Calculated properties

AgIn3Sb2Te2 [P-4m2, no. 115] by DFT-HSE06 → calculated bandgap energy 0.39 eV
TlSeS [C2, no. 5] by DFT-HSE06 → calculated bandgap energy 1.41 eV
ScTa(PO4)2(SO4) [Cc, no. 9] by DFT-HSE06 → calculated bandgap energy 4.93 eV
CuCd2GaS4 [I-42m, no. 121] by DFT-HSE06 → calculated bandgap energy 1.91 eV
Cu2SnSe2S [Cc, no. 9] by DFT-HSE06 → calculated bandgap energy 0.27 eV
palmierite-type Pb3V2O8 by DFT-HSE06 → calculated bandgap energy 4.35 eV
K2NaAlAs2 [Ibam, no. 72] by DD-RSH-CAM with spin-orbit coupling → calculated bandgap energy 2.29 eV
RbPbAsO4 [P2_1/m, no. 11] by r²SCAN+rVV10 → calculated bandgap energy 3.63 eV
In3SbSe6 [C2/m] by DD-r²SCANH with spin-orbit coupling → calculated bandgap energy 1.22 eV
Sr2Ca2Sb2O [I4/mmm, no. 139] by DFT-HSE06 → calculated bandgap energy 1.43 eV
X2 phase Y2SiO5 by DFT-HSE06 → calculated bandgap energy 6.59 eV [experiment: optical gap = 6.69 eV (8 K)]
2H-YCuO2 by DD-RSH-CAM with spin-orbit coupling → calculated bandgap energy 5.00 eV [experiment: YCuO2 (phase not stated): optical gap = 3.5 eV]
HfTa3C4 [R-3m, no. 166] by DFT-r2SCAN → calculated bandgap energy 0.00 eV
ordered ZnSe0.5S0.5 [P-4m2, no. 115] by DFT-HSE06 → calculated bandgap energy 2.76 eV
HoAlO3 perovskite by DFT-HSE06 (remark: 4f levels left out) → calculated bandgap energy 7.62 eV
LaSc3S6 [P2_1/m, no. 11] by DFT-HSE06 → calculated bandgap energy 1.42 eV